r2SCAN+rVV10 run on FeSb2Se4 in C2/m finished: calculated band gap = 0.56 eV
r2SCAN+U run on Na2FeO3 in Cmc2_1 finished: calculated band gap = 0.92 eV
r2SCAN+D4 run on BiCuSeCl2 in Pnma finished: calculated band gap = 0.95 eV; vs experiment: band gap 1.33 eV (powder, 300 K, diffuse reflectance)
r2SCAN run on V4C2N in P4_122, nonmagnetic calculation finished: calculated band gap = 0.00 eV
HSEsol run on RbSr3Sn3Cl13 in R3 finished: calculated band gap = 4.46 eV
HSE06 run on SnCl2 (tin dichloride) in Amm2 finished: calculated band gap = 3.46 eV; vs experiment: SnCl2 (Pnma): band gap 3.9 eV (300 K, diffuse reflectance)
HSE06 run on HfBr2F2 in P4/mmm finished: calculated band gap = 3.81 eV
HSE06 run on KBaYWO6 in F-43m finished: calculated band gap = 3.94 eV
PBE run on Ag2CuMnO4 in C2/m finished: calculated band gap = 0.07 eV
r2SCAN+U run on K3FeF5 in C2/c finished: calculated band gap = 3.01 eV
HSE06 run on KCrSCl2 in P4/mmm finished: calculated band gap = 0.00 eV
HSE06 run on RbHS (rubidium bisulfide) in P4/nmm finished: calculated band gap = 4.09 eV
r2SCAN run on Sc4Ge4B3 in R3m finished: calculated band gap = 0.00 eV
HSE06 run on KNiF4 in Pbam finished: calculated band gap = 2.55 eV
rev-vdW-DF2 run on La2GeI2 in R-3m finished: calculated band gap = 0.36 eV
r2SCAN run on FePd5H in P3 finished: calculated band gap = 0.00 eV
HSE06 run on K3Lu(O2)3 in R32 finished: calculated band gap = 3.99 eV
HSE06 run on La2TiO5 in P2_1/m finished: calculated band gap = 5.03 eV
r2SCAN+rVV10 run on CsKSnI6 in I-4 finished: calculated band gap = 0.86 eV
HSE06 run on Tl2Lu3AsTe4 in R-3m finished: calculated band gap = 0.11 eV
HSE06 run on Cs2Au2Bi in C2/c finished: calculated band gap = 1.89 eV
HSE06 run on LiIn2AlF6 in Fm-3m finished: calculated band gap = 3.92 eV
DD-r2SCANH run on LiBO2 (lithium metaborate) in Pna2_1 finished: calculated band gap = 12.29 eV; vs experiment: LiBO2 (P21/c): optical gap 7.56 eV (vacuum-UV transmission cutoff)
PBE run on Ru3Sb2TeS3 in Pc finished: calculated band gap = 0.30 eV